Calculated properties

tetragonal Ag2MgSiSe4 (I-42m) by HSE06 => m_e* 0.18 m₀
tetragonal SnPd4Sb (P4mm) by SevenNet-l3i5 (machine-learned potential) => lowest zone-center optical phonon frequency (negative if imaginary) 40.47 cm⁻¹
orthorhombic Lu2MgO4 (Cmce) by AM05 (remark: doubtful: it includes the strain energy of another functional's geometry) => E_form -3.17 eV atom⁻¹
monoclinic C6H4ClNO (P21), +1% equibiaxial strain in (100) by rVV10 => ΔE vs. the undeformed cell 0.173 meV per atom, mean in-plane stress (negative in compression) 0.206 GPa
tetragonal Mg4Au3 (I4/mmm) by PBEsol => near-Fermi-level density of states (DOS, window half-width ≈ 0.2 eV) 0.313 states/eV per atom, G_VRH 21.77 GPa, modulus of elasticity (Hill average) 59.44 GPa, elastic stiffness c11 84.33 GPa, elastic stiffness c12 78.47 GPa, elastic stiffness c13 54.58 GPa
Cr5Co (Cmmm) by r2SCAN (remark: doubtful) => lowest zone-center optical phonon frequency (negative if imaginary) 167.1 cm⁻¹
cubic Ir7Cr (Fm-3m), -1.5% equibiaxial strain in (111) by PET-OMat-S (machine-learned potential) => ΔE vs. the undeformed cell 15.57 meV per atom, mean in-plane stress (negative in compression) -12.15 GPa
tetragonal NiCo3Ru3 (I4mm), -4.5% equibiaxial strain in (001) by PBEsol (remark: doubtful) => net magnetization 0.47 Bohr magnetons per atom
orthorhombic AuNi2ZrHf (Cmmm), +2% biaxial strain parallel to (001), zero out-of-plane strain by PBEsol => calculated energy band gap 0.00 eV
monoclinic Ta6Te (C2/c) by PBEsol => near-Fermi-level density of states (DOS, window half-width ≈ 0.4 eV) 0.691 states/eV per atom, G_VRH 50.15 GPa, modulus of elasticity (Hill average) 135.7 GPa, polycrystalline Poisson's ratio ν (Hill average) 0.353, aggregate compressional wave velocity V_P 3.840 km s⁻¹, polycrystalline shear wave velocity 1.831 km s⁻¹
argyrodite-type Li6PS5Cl by HSE06 => calculated direct gap E_g,dir 3.540 eV [experiment: band gap 3.88 eV (powder, UV-vis diffuse reflectance)]
orthorhombic CdBa3O4 (Cmmm) by LDA => lowest zone-center optical phonon frequency (negative if imaginary) -127.5 cm⁻¹, one-third of the trace of the high-frequency dielectric tensor 4.794, static refractive index n(0) averaged over directions 2.189
orthorhombic Au2Pd3Ti (Cmmm) by r2SCAN => E_form -0.46 eV atom⁻¹
tetragonal ZnAu2Ti (P4/mmm) by PBEsol => V/N 15.9 Å3/atom
trigonal SiC (carborundum) (P3m1) by LDA => harmonic mean of the directional hole effective masses 0.584 m₀, median ħω of optical transitions 7.312 eV [experiment: SiC (4H, P63mc): hole mass 1 m_e (300 K)]
orthorhombic PbCo5 (Cmmm) by PBEsol => mass density 11.35 g/cm^3, average nearest-neighbor distance 2.437 Å, lattice constant a 3.681 Å, b lattice parameter 10.93 Å, lattice parameter c 3.650 Å, ⟨d_NN⟩ (Pb site, 12-fold coordination) 2.665 Å
rhombohedral CuAg3Se2 (R32) by r2SCAN => V/N 21.2 Å3/atom
orthorhombic ordered Hf0.25Ti1.75N2O (Imm2), lattice fixed to that of HfZr7N8O4 by HSE06 => average nearest-neighbor distance 1.925 Å, ⟨d_NN⟩ (Ti site, 5-fold coordination) 2.110 Å
tetragonal Hf2SnPb3O9 (P4/mmm), under 1.5 GPa pressure by PBEsol => calculated direct gap E_g,dir 2.461 eV
trigonal Au2Li7 (P-31m) by r2SCAN => calculated energy band gap 0.00 eV
monoclinic Li3Ag2Au4 (C2/m) by PET-OMat-S (machine-learned potential) => V/N 16.7 Å3/atom
Sn3Ge12Si (R3m), +1.6% biaxial strain in the (0001) plane by PBEsol => V/N 25.5 Å3/atom
tetragonal CS2 (carbon bisulfide) (P42/mnm), under 6 GPa pressure by HSE06+D3 => (V − V_0)/V_0 -37.65 %
trigonal CrVC (P-31m) by HSE06 => near-Fermi-level density of states (DOS, window half-width ≈ 0.4 eV) 0.405 states/eV per atom
tetragonal Ru2Co3 (P4/mmm) by r2SCAN+rVV10 => net magnetization 1.08 Bohr magnetons per atom
monoclinic Cu8PtCo2 (C2/m) by TM => net magnetization 0.32 Bohr magnetons per atom
monoclinic NbBiCa2O6 (C2/m) by r2SCAN => mass density 5.686 g/cm^3, average nearest-neighbor distance 2.095 Å, lattice constant a 9.901 Å, b lattice parameter 5.850 Å, lattice parameter c 5.779 Å, conventional-cell β 123.5 degrees
orthorhombic ordered Si1.5Ge0.5C (Cmc21), -0.5% strain applied along the [100] axis by PBEsol => V/N 13.2 Å3/atom
rhombohedral AlMgAsSe (R3m) by HSE06 => calculated direct gap E_g,dir 2.702 eV
rock-salt YN (Fm-3m), -0.5% biaxial strain in the (111) plane by r2SCAN => ΔE vs. the undeformed cell 0.890 meV per atom, mean in-plane stress (negative in compression) -1.967 GPa
rhombohedral MoNbS4 (R3m), +4.5% [11-20]/[1-100] shear strain by EV93 => calculated energy band gap 0.00 eV
cubic FeMnTi2 (Pm-3m) by PBEsol => near-Fermi-level density of states (DOS, window half-width ≈ 0.4 eV) 0.808 states/eV per atom, spin polarization ratio near the Fermi energy -25.36 %, G_VRH 87.87 GPa, modulus of elasticity (Hill average) 229.8 GPa, largest on-site spin moment 0.772 μ_B, MAE (positive for easy axis) 0.000 meV per atom